First-principles data

Al<sub>2</sub>InGaN<sub>4</sub> (C2/m), -0.75% uniaxial strain along [001] by PET-OMat-S (machine-learned potential) → volume 9.9 Å³/atom
BaLi<sub>2</sub>GeSTeSe<sub>2</sub> (Cm) by AM05 → volume 26.6 Å³/atom
IrMo<sub>2</sub>O<sub>6</sub> (P-3m1), at 10 GPa by DFT (r2SCAN) (remark: not the ground state) → volume 9.6 Å³/atom
Li2O (P42/mnm) by SevenNet-l3i5 (machine-learned potential) → volume 9.8 Å³/atom; vs experiment: Li2O (Fm-3m): volume 8.23 Å³/atom (diffraction)